According to DFT-r2SCAN, Ti2NiGa (space group P4/mmm, no. 123) has an E_form of -0.42 eV per atom.

At the PET-OMat-S (machine-learned potential) level, orthorhombic CdP2 (under biaxial strain of +1.2% in the (001) plane) shows a strain energy of 1.944 meV/atom and an average in-plane stress (tensile positive) of 1.070 GPa.

At the DFT-r2SCAN level, marcasite-type RuAs2 (space group Pnnm) (+1% uniaxial strain along [001]) shows a strain energy of 1.122 meV/atom and a σ_uniaxial (tensile > 0) of 2.221 GPa.

At the DFT-PBEsol level, IrPt3Rh4 (space group R-3m, no. 166) (pressure: 1.5 GPa) shows a frequency of the lowest Γ-point optical mode (negative values denote imaginary frequencies) of 106.6 cm⁻¹.

According to vdW-DF2, MgCd4SSe4 (space group R3m, no. 160) has an electron band mass of 0.06 m0.

At the MACE-MPA-0 (machine-learned potential) level, NaGaI4 (space group I-4) shows a bulk modulus B of 3 GPa.

At the DFT-r2SCAN level, YHf2N3 (space group P-3m1, no. 164) (uniaxially strained by -2% along [0001]) shows an a of 3.279 angstrom, a lattice parameter c of 7.924 angstrom, a crystal density of 10.98 g cm⁻³, an average nearest-neighbour interatomic distance of 2.276 angstrom, a minimum first-shell distance around Hf of 2.241 angstrom and a distance from Hf to its farthest first-shell neighbor of 2.286 angstrom.

In the lab, TiO2 (Pnma) shows a volume of 11.43 Å³/atom (diffraction). According to DFT-PBEsol, TiO2 (space group Pnma, no. 62) has a volume per atom of 9.6 A^3/atom.